Calculated properties

Formula & Symmetry & Case & Functional & Remark & Result & experimental value \\
\hline
HfSiO4 & I41/amd & Sn substituting for Hf, 1 in 6 & HSE & - & theoretical maximum bandgap in the neighbourhood of the Fermi energy 5.180 eV; theoretical E$_{gap}$ (HOMO-LUMO) 5.180 eV & undoped HfSiO4 (amorphous): band gap 6.0 eV \\
SiSb4Te7 & P-3m1 & - & HSE & - & theoretical maximum bandgap in the neighbourhood of the Fermi energy 0.542 eV; theoretical E$_{gap}$ (HOMO-LUMO) 0.542 eV & - \\
stannite Cu2CdSnSe4 & I-42m & - & HISS+SOC & doubtful & theoretical maximum bandgap in the neighbourhood of the Fermi energy 0.922 eV & band gap 0.89 eV \\
SbAsS$_{3}$ & Pnma, no. 62 & - & PBEsol+D3 & - & theoretical maximum bandgap in the neighbourhood of the Fermi energy 1.202 eV; theoretical E$_{gap}$ (HOMO-LUMO) 1.202 eV & SbAsS3 (amorphous): optical gap 1.87 eV (film, 298 K, indirect allowed Tauc fit, after 532 nm laser illumination, optical transmission) \\
In$_{2}$Ga$_{6}$Se$_{7}$S & P3m1, no. 156 & - & LDA & - & theoretical maximum bandgap in the neighbourhood of the Fermi energy 0.542 eV; theoretical E$_{gap}$ (HOMO-LUMO) 0.542 eV & - \\
K$_{4}$BaU$_{3}$O$_{12}$ & Im$\bar{3}$m, no. 229 & - & HSE & - & theoretical maximum bandgap in the neighbourhood of the Fermi energy 3.924 eV; theoretical E$_{gap}$ (HOMO-LUMO) 3.924 eV & - \\
MgCd$_{3}$Zn$_{2}$O$_{6}$ & R3, no. 146 & Hg substitutional on Cd, 1 in every 12 substituted & PBE0 & - & theoretical maximum bandgap in the neighbourhood of the Fermi energy 2.335 eV; theoretical E$_{gap}$ (HOMO-LUMO) 2.335 eV & - \\
Rb$_{2}$Li$_{4}$SbBi & Pmm2, no. 25 & - & HSE & - & theoretical maximum bandgap in the neighbourhood of the Fermi energy 1.094 eV; theoretical E$_{gap}$ (HOMO-LUMO) 1.094 eV & - \\
MgPb4S4Se & Cm & I substituting for S (site 4 of 4), 1 in 12 & HSE & - & theoretical maximum bandgap in the neighbourhood of the Fermi energy 0.835 eV; theoretical E$_{gap}$ (HOMO-LUMO) 0.000 eV & - \\
AgTlI$_{2}$ & I4/mcm, no. 140 & - & GW (G₀W₀@r²SCAN) & - & theoretical maximum bandgap in the neighbourhood of the Fermi energy 2.730 eV; theoretical E$_{gap}$ (HOMO-LUMO) 2.730 eV & - \\
HgZn$_{2}$SeTe$_{2}$ & Pm, no. 6 & Cd substitutional on Zn (site 4 of 4), 25% Cd-doped & HSE & - & theoretical maximum bandgap in the neighbourhood of the Fermi energy 0.892 eV; theoretical E$_{gap}$ (HOMO-LUMO) 0.892 eV & - \\
SnSi$_{2}$N$_{4}$ & Cc, no. 9 & - & SOGGA11 & - & theoretical maximum bandgap in the neighbourhood of the Fermi energy 2.365 eV; theoretical E$_{gap}$ (HOMO-LUMO) 2.365 eV & - \\
Mg$_{2}$C$_{3}$ & C2/m, no. 12 & W substitutional on Mg, 1 in every 16 substituted & HSE & - & theoretical maximum bandgap in the neighbourhood of the Fermi energy 0.561 eV; theoretical E$_{gap}$ (HOMO-LUMO) 0.561 eV; total spin magnetic moment of the cell 2 μB; maximum atom-resolved spin moment 0.981 μB & - \\
Cd2HgTe3 & Cc & - & DD-RSH-CAM & - & theoretical maximum bandgap in the neighbourhood of the Fermi energy 1.110 eV; theoretical E$_{gap}$ (HOMO-LUMO) 1.110 eV & - \\
Sn$_{2}$Pt$_{2}$S$_{5}$Se$_{3}$ & Pm, no. 6 & neutral S monovacancy (site 5 of 5), 24-atom simulation cell & HSE06+D3(BJ) & - & theoretical maximum bandgap in the neighbourhood of the Fermi energy 0.459 eV; theoretical E$_{gap}$ (HOMO-LUMO) 0.443 eV & - \\
In2SeS & P2/m & - & HSE06+D3(BJ) & - & theoretical maximum bandgap in the neighbourhood of the Fermi energy 1.283 eV; theoretical E$_{gap}$ (HOMO-LUMO) 1.283 eV & - \\